Computed values

Crystal; Symmetry; Case; Theory; Remark; Result; observed
CaSO; Imm2; -; GGA-PBEsol; without LO-TO splitting; top zone-centre optical mode 724 1/cm; -
Li4Sc2Al2Se3S5; P1; -; PET-MAD-S 1.6+D3(BJ) (machine-learned potential); -; wavenumber of the lowest-lying optical phonon at the Brillouin zone centre (negative if imaginary) 59.76 1/cm; -
Mn4ZnGaC2; P-6m2; -; BEEF-vdW; -; magnetic moment per atom 1.0 Bohr magnetons per atom; -
MgZnPb; P6_3/mmc; -; r²SCAN; -; average volume per atom 22 Å^3/atom; -
pre-perovskite PTO; I4/m; uniaxial strain ε = -1.2% along [001]; MACE-MPA-0 (machine-learned potential); -; average volume per atom 15 Å^3/atom; unstrained PbTiO3 (I4/m): volume = 14.65 Å³/atom (293 K, diffraction)
Sr2BiI; R-3m; -; HSE; -; Debye temperature from elastic constants 148.8 K; -
SnSbSe2; P2_1/m; -; OFR2; -; density of states N(E) averaged over approximately EF ± 0.2 eV 0.171 states/eV per atom; -
Hf2MoSe6; C2/m; -; SOGGA; -; "density of states N(E) averaged over approximately EF ± 0.2 eV 0.495 states/eV per atom; spin polarization P close to the Fermi level 33.35 %; largest local magnetic moment (spin contribution) 1.060 μB"; -
C10H6N4O4; Fmmm; -; PET-MAD-S 1.6+D3(BJ) (machine-learned potential); without LO-TO splitting; top zone-centre optical mode 3190 1/cm; -
CI4; I-42m; +1.6% uniaxial strain along [110]; HSE06+D3; -; average volume per atom 41 Å^3/atom; -
VCrB2; Cm; -; rSCAN; doubtful: it includes the strain energy of another functional's geometry; energy difference ΔE with respect to the C2/m ordered configuration -2.814 meV/atom; -
Zn2SbFe3O8; R-3m; -; r²SCAN; -; average volume per atom 11 Å^3/atom; -
MgLi2SiS4; I-42m; -; N12; -; ε(0) 7; -
LaCo2B2; I4/mmm; uniaxial strain ε = +1.5% along [001]; r²SCAN; -; "unit-cell parameter a 3.572 Å; lattice parameter c 10.41 Å; mass density 6.960 g/cc; ⟨dNN⟩ 2.195 Å; min. B–1NN distance 1.973 Å; longest center-to-vertex distance in the B coordination polyhedron 1.973 Å"; unstrained LaCo2B2 (I4/mmm): a = 3.611, c = 10.205 Å (300 K, synchrotron powder XRD)
Ga4PAs3; Amm2; -; GGA-PBEsol; -; formation energy per atom -0.3 eV atom⁻¹; -
rhombohedral perovskite LaCuO3; -; (0001) biaxial strain, ε = +1%; GGA-PBEsol; -; "density of states N(E) averaged over approximately EF ± 0.2 eV 0.274 states/eV per atom; strain energy per atom 1.550 meV/atom"; -
tetragonal SrSnO3; I4/mcm; +3% biaxial strain in the (001) plane, other dimensions held; N12; doubtful; hole effective mass mh* harmonically averaged over directions 1.914 mₑ; -
Co7Al; Fm-3m; -; v2-sregTM; -; magnetic moment per atom 1.3 Bohr magnetons per atom; -
PdAuAl2; Fm-3m; -; r2SCAN+rVV10; doubtful: it includes the strain energy of another functional's geometry; energy difference ΔE with respect to the P-3m1 phase -115.5 meV/atom; -
rhombohedral selenium; R-3; -; rev-vdW-DF2; -; hole effective mass mh* harmonically averaged over directions 0.583 mₑ; Se (trigonal, P3121): hole mass = 1.4 m_e (density-of-states)
strontium orthosilicate; I4/mmm; -; BEEF-vdW; -; formation energy per atom -2.9 eV atom⁻¹; Sr2SiO4 (phase not stated): formation enthalpy = -2305 kJ/mol
TiMo2TaSi4; Pmm2; (100) biaxial strain, ε = -1.2%; r²SCAN; -; mean in-plane stress (negative in compression) -3.954 GPa; -
Pb4Sn3S7; Imm2; -; GGA-PBEsol; -; average volume per atom 25 Å^3/atom; -
MgTaPtAu; P4mm; -; GGA-PBEsol; -; "density of states N(E) averaged over approximately EF ± 0.2 eV 0.526 states/eV per atom; mean magnitude of the group velocity on the Fermi surface 5.565 10⁵ m/s"; -
Rb2LaReN4; I-4; -; r²SCAN; -; electron band mass 0.70 mₑ; -
Ti2Nb2IrCu; P4/mmm; -; GGA-PBEsol; -; average volume per atom 15 Å^3/atom; -
Sn3SeTe2; I4/mmm; uniaxial strain ε = +1.5% along [001]; GGA-PBEsol; -; calculated Eg 0.0 eV; -
Mn2GeSn; P4/mmm; using the Mn2GeAl cell parameters; GGA-PBEsol; -; "⟨dNN⟩ 2.468 Å; average nearest-neighbor distance at the 14-coordinate Sn site 2.725 Å"; -
KInSe2; I-42d; -; r²SCAN; doubtful: the cell is unstable against strain in DFT; "stiffness matrix element C11 56.11 GPa; stiffness matrix element C12 21.64 GPa; stiffness matrix element C13 16.42 GPa; stiffness matrix element C33 17.56 GPa; stiffness matrix element C44 9.85 GPa"; -
benzene chromium tricarbonyl; P2_1/m; under an applied pressure of 1 GPa; r2SCAN+D3(BJ); -; electron band mass 2.42 mₑ; -
calcium thioaluminate; I4/m; -; PET-MAD-S 1.6 (machine-learned potential); without LO-TO splitting; top zone-centre optical mode 522 1/cm; -
ZrPt4S7Se3; P3m1; (0001) biaxial strain, ε = +1.6%; MN12-SX; -; calculated lowest direct band-gap energy E_dir 1.131 eV; -